We ran PET-OMat-S (machine-learned potential) on CuNiSn8 in C222 and found that its transverse sound velocity vt of the polycrystalline aggregate is 1.539 km/s and its elastic Debye temperature θD is 177.6 K.

When Mo2 Se8 W1 Zr1 in Pmm2 is calculated with rev-vdW-DF2, the average distance d_avg from Zr to the 6 nearest atoms is 2.656 Å.

We ran r²SCAN on O4 Ru1 V1 in Cmmm and found that its theoretical electronic band gap is 0.0 eV.

We ran r²SCAN on Sb_{Ge} (site 4 of 6) in ordered Sn0.25Si0.25Ge0.5 in Pm (Sb doping level: 16.7%) and found that its electronic density of states near the Fermi level (within about 0.4 eV) is 0.249 states/eV per atom.

We ran PBEsol on the (11-20) surface of tantalum phosphide (TaP) in P-6m2 (9.9-Å-thick slab) and found that its E_vac − EF is 4.2 eV.

When the (11-20) surface of Ni1 Ru1 in R-3m (6.5-Å-thick slab) is calculated with PBEsol, the electronic density of states near the Fermi level (within about 0.2 eV) is 1.750 states/eV per atom.

We ran PBEsol on the (11-20) surface of chromium gallium carbide MAX phase (5.7-Å-thick slab) (remark: doubtful) and found that its electronic density of states near the Fermi level (within about 0.2 eV) is 1.351 states/eV per atom.

When neutral V_{Si} in FeB-type hafnium monosilicide in Pnma (32-atom simulation cell) is calculated with LDA, the electronic density of states near the Fermi level (within about 0.4 eV) is 0.412 states/eV per atom.

When Mn_{Zn} in Mg1 O3 Zn2 in Imm2 (substitution level 1/10) is calculated with mBJ, the net spin magnetic moment per cell is 5 μ_B and the highest spin magnetic moment among all atomic sites is 4.413 μ_B.

We ran PBEsol on the (0001) surface of hcp copper in P6_3/mmc (4.1-Å-thick slab) and found that its nearest-neighbor distance averaged over all atoms is 2.506 Å, its film thickness t from the outermost nuclear positions is 2.042 Å and its minimum nearest-neighbour distance is 2.506 Å.

When neutral V_{In} (site 3 of 4) in Al1 In2 N2 P1 in Cm (36-atom simulation cell) is calculated with vdW-DF-cx (remark: doubtful), the net spin magnetic moment per cell is 0.333 μ_B and the highest spin magnetic moment among all atomic sites is 0.103 μ_B.

When K1 Li1 N2 Sn1 in P-4m2 is calculated with PBEsol, the lattice parameter a is 3.697 Å and the c-axis length is 6.218 Å.

We ran SevenNet-l3i5 (machine-learned potential) on the (0001) surface of Nb3 Te4 in P6_3/m (5.4-Å-thick slab) and found that its surface formation energy is 0.6 J/m2.

We ran PBEsol on ordered TiGe0.5Si0.5O4 in C2 and found that its K0 is 19 GPa.

We ran HSE06 on the (0001) surface of α-quartz germanium dioxide in P3_121 (7.5-Å-thick slab) and found that its electron affinity (EA) is 4.8 eV.

When the (100) surface of As1 In3 N2 in Imm2 (5.6-Å-thick slab) is calculated with PBEsol, the ionisation energy is 5.0 eV.

When V substituting for Mo in K2MoO4 in Fd-3m (12.5% V) is calculated with PBE, the net spin magnetic moment per cell is 1 μ_B and the highest spin magnetic moment among all atomic sites is 0.283 μ_B.

We ran HSE06@PBE on a sheet of W2Mo2S5Se3 in Cm (2 layers) (remark: doubtful) and found that its electron affinity (EA) is 3.3 eV.

When Nb1 S1 Se1 in P-3m1 is calculated with PBEsol (remark: doubtful: it includes the strain energy of another functional's geometry), the E_f is -1.0 eV per atom.

We ran SevenNet-0 (machine-learned potential) on the (0001) surface of hexagonal chromium disilicide (12.7-Å-thick slab) and found that its surface formation energy is 1.5 J/m2.

Experiment gives In (I4/mmm) a mean surface energy of 0.674 J/m² (high temperature, near melting point). We ran LDA on the (110) surface of face-centered tetragonal indium (19.5-Å-thick slab) (remark: doubtful: it includes the strain energy of another functional's geometry) and found that its surface formation energy is 0.6 J/m2.

We ran PBEsol on the (110) surface of Al2 Rh1 Ru1 in P4/mmm (8.4-Å-thick slab) and found that its E_vac − EF is 4.8 eV.

We ran PBEsol on the (110) surface of In1 Nb1 Ni2 in P4/mmm (6.6-Å-thick slab) and found that its electronic density of states near the Fermi level (within about 0.2 eV) is 0.522 states/eV per atom.

We ran PBE on WAu3 in Fm-3m (remark: doubtful: the cell and its end members may not have kept one structure) and found that its alloy formation energy referenced to the Im-3m phases of gold and tungsten is 513.9 meV per atom.

When the (100) surface of ordered CdS0.4Se0.4Te0.2 in I-4m2 (6.5-Å-thick slab) is calculated with SevenNet-0 (machine-learned potential), the surface formation energy is 0.3 J/m2.

When neutral H_{i} in Cd1 Mg1 O3 Zn1 in Cm (+1% biaxial strain in the (11-20) plane, 24-atom supercell) is calculated with PBEsol, the max. displacement of host atoms is 0.224 Å.

We ran PBEsol on Sb_{Te} in a sheet of tungsten ditelluride (WTe2) (biaxial strain ε∥ = +1%, Sb doping level 12.5%) and found that its vertical height h between the lowest and highest atoms is 3.845 Å, its mean dopant-site bond length (CN = 3) is 2.773 Å and its relative change in area per atom is 0.000 %.

When ZnSnN2 in R3m is calculated with LDA, the average volume per atom is 13 A^3/atom.

In experiments on bulk Bi2SeTe2 (kawazulite, rhombohedral tetradymite-type, R-3m), the band gap is 0.28 eV (295 K, infrared transmission). We ran LDA on a sheet of Bi2SeTe2 in R3m (1 layer) and found that its theoretical minimum direct energy gap is 1.220 eV.

We ran PBEsol on C4 Cr1 Nb5 Ti1 W1 in Pm and found that its average volume per atom is 13 A^3/atom.

We ran PBE on a nanosheet of silicon (Si) and found that its theoretical electronic band gap is 0.0 eV.

When the (100) surface of Ge3Si in C2/m (19.5 Å film, hydrogen-capped) is calculated with HSE06@PBE, the electron affinity (EA) is 3.4 eV.